Calculated properties

Within SevenNet-l3i5+D3(BJ) (machine-learned potential), C7H6FN3O4S2 in P1 is found to have a volume of 11 Å³/atom.
Measurements on unstrained NbTe2 (C2/m) find a volume of 26.20 Å³/atom (diffraction). Within rev-vdW-DF2, NbTe2 in P63/mmc (+2% biaxial strain in the (0001) plane) is found to have a volume of 27 Å³/atom.